Within DFT (PBE), cubic CdMg₃O₄ (No. 221) ((111) plane strained biaxially by -0.5%) is found to have a lattice constant a of 4.426 Å, a density of 4.776 g/cm³, a mean distance to the nearest neighbour of 2.213 Å, a shortest distance from Cd to its first shell of neighbours of 2.213 Å, a longest distance from Cd to its first shell of neighbours of 2.213 Å and a strain normal to the (111) plane of 0.286 %. monoclinic In₂GeSiO₇ (No. 8) was studied in DFT (PBEsol), where its volume equals 12 Å³/atom. Within HSE06@PBE, trigonal Ga₂TeSe (No. 156) (+2.4% (0001) biaxial strain, out-of-plane dimension fixed) (remark: doubtful: the step to a band edge, which was taken from another method's bands, may not hold here) is found to have a calculated band gap of 0.0 eV. When GaTe0.5Se0.5 (alloy, monoclinic, C2/m) is measured, the band gap is 1.8 eV (nanostructure, photoluminescence). Within DFT (PBEsol), tetragonal AlYN₂ (No. 123) (same cell size and shape as ScAlN₂) is found to have a mean distance to the nearest neighbour of 2.146 Å and a mean distance from the Y site to its 6 nearest neighbours of 2.149 Å. A sheet of PtSe2 (+4% uniaxial strain in its plane, at right angles to a shortest lattice vector) was studied in DFT-LDA, where its ionization potential equals 5.8 eV. rhombohedral Bi₂Au₄Ba (No. 166) ((0001) plane strained biaxially by +2%) was studied in DFT (PBE), where its density of states within about 0.2 eV of the Fermi level equals 0.353 states/eV per atom, its energy relative to the unstrained cell equals 4.366 meV/atom and its mean in-plane stress, positive in tension equals 1.209 GPa. Within PET-MAD-S 1.6 (machine-learned potential), orthorhombic SbGaAlP₃ (No. 44) is found to have a volume of 23 Å³/atom. cubic Co₃Te₄ (No. 227) ((001) plane strained biaxially by +1%) was studied in DFT (PBEsol), where its magnetic moment equals 0.1 μB/atom. Within DFT (PBE), double perovskite MoFeBa₂O₆ (P = 6 GPa) is found to have a density of states within about 0.2 eV of the Fermi level of 0.198 states/eV per atom, a spin polarisation near the Fermi level of -100 % and a largest spin moment on one atom of 3.705 μB. As measured, MoFeBa2O6 (Fm-3m) has an ordered moment of 4.1 μB (for Fe, give or take 0.1, at 10 K, by neutron diffraction, on a powder). Within MACE-MPA-0 (machine-learned potential), trigonal Bi₂SrO₆ (No. 162) (+3% axial strain in the [0001] direction) is found to have a lowest optical phonon at the zone centre (negative if imaginary) of 80.35 cm⁻¹. Within PBE+D3(BJ), rhombohedral AlInO₃ (No. 167) (same cell size and shape as LaAlO₃) (remark: without LO-TO splitting) is found to have a highest zone-center phonon of 621 cm-1. SnSi3CGe3 (Pmm2) was studied in GFN1-xTB (tight binding), where its volume equals 20 Å³/atom. tetragonal Fe₂YSi₂ (No. 139) was studied in PET-MAD-S 1.6 (machine-learned potential), where its shear modulus (Hill average) equals 73.91 GPa, its Young's modulus (Hill average) equals 187.1 GPa, its elastic constant C11 equals 249.7 GPa, its elastic constant C12 equals 80.95 GPa, its elastic constant C13 equals 88.71 GPa and its elastic constant C33 equals 188.6 GPa. Within AM05, rhombohedral TiCaO₃ (No. 160) is found to have a formation energy of -3.2 eV/atom. Measurements on TiCaO3 (Pnma) find a formation enthalpy of -1660.6 kJ/mol (298 K). Within MACE-MPA-0 (machine-learned potential), tetragonal VTaO₄ (No. 113) is found to have a bulk modulus of 199 GPa. tetragonal MoTiN (No. 119) ((001) plane strained biaxially by +1.6%) was studied in WC, where its density of states within about 0.2 eV of the Fermi level equals 0.571 states/eV per atom. orthorhombic CdSnSTe (No. 31) was studied in DFT-LDA, where its volume equals 29 Å³/atom. Within optB88-vdW, tetragonal AgI is found to have a calculated band gap of 1.2 eV. Measurements on AgI (phase not stated) find a band gap of 2.8 eV (direct). Within rev-vdW-DF2, trigonal HfSi₃C₂Ge₂ (No. 156) is found to have a density of states within about 0.2 eV of the Fermi level of 0.342 states/eV per atom. Within PET-OMat-S (machine-learned potential), rhombohedral Al₄AsSb₃ (No. 160) is found to have a formation energy of -0.2 eV/atom. orthorhombic InSc₃N₄ (No. 47) was studied in r2SCAN+rVV10, where its shear modulus (Hill average) equals 144.9 GPa, its Young's modulus (Hill average) equals 353.3 GPa, its Poisson's ratio (Hill average) equals 0.219, its longitudinal speed of sound in a polycrystal equals 8.593 km/s and its transverse speed of sound in a polycrystal equals 5.152 km/s. Within DFT (PBEsol), trigonal NbTaCN (No. 156) (+0.5% axial strain in the [1-100] direction) is found to have a density of states within about 0.2 eV of the Fermi level of 0.507 states/eV per atom and a mean Fermi velocity of 3.733 10⁵ m/s. Within PBE+D3(BJ), hexagonal WVP₂Cl₂ (No. 187) (remark: doubtful: the k-mesh, or the interpolation on it, may be too coarse) is found to have a density of states within about 0.2 eV of the Fermi level of 0.699 states/eV per atom. Within DFT-LDA, cubic perovskite TiPbO₃ (initial space group: Pm-3m) is found to have a calculated smallest direct gap of 1.553 eV. Within DFT (PBE), tetragonal SnPbO₂S (No. 123) is found to have a volume of 18 Å³/atom. orthorhombic TiHfMg₄O₈ (No. 17) (+2.4% (001) biaxial strain, out-of-plane dimension fixed) was studied in r2SCAN meta-GGA, where its energy relative to the unstrained cell equals 12.60 meV/atom and its mean in-plane stress, positive in tension equals 7.589 GPa. Within DFT (PBEsol), cubic HgF₂ (No. 225) (P = 10 GPa) (remark: doubtful) is found to have a mean electronic relative permittivity of 3.816. zinc-blende AlAs (No. 216) ((001) plane strained biaxially by -1%) was studied in DFT (PBE), where its lowest optical phonon at the zone centre (negative if imaginary) equals 349.5 cm⁻¹ and its mean electronic relative permittivity equals 9.471. In experiments on unstrained AlAs (sphalerite, F-43m), the electronic permittivity is 8.16 (extrapolated to high frequency). Within DFT (PBEsol), Co3Cu3Sn2 (R3m) is found to have a lattice constant a of 4.173 Å, a lattice constant c of 20.77 Å, a density of 9.622 g/cm³ and a mean distance to the nearest neighbour of 2.531 Å. Within PBE0, tetragonal SnRb₂Cl₆ (No. 128) (same cell size and shape as K₂SnCl₆) is found to have a calculated band gap of 4.4 eV. In the lab, unstrained SnRb2Cl6 (Fm-3m) shows an optical gap of 4.42 eV (powder, diffuse reflectance). Within Vashishta (force field), low cristobalite (SiO₂) (-0.5% axial strain in the [001] direction) (remark: without LO-TO splitting) is found to have a highest zone-center phonon of 593 cm-1. Experiment gives unstrained SiO2 (P41212) a highest zone-centre phonon of 1196 cm⁻¹ (powder, infrared spectroscopy). TiO2(B) (C2/m) (+0.8% biaxial strain in the (001) plane) was studied in DFT (PBEsol), where its volume equals 12 Å³/atom. In the lab, unstrained TiO2 (P42/mnm) shows a volume of 10.39 Å³/atom (diffraction).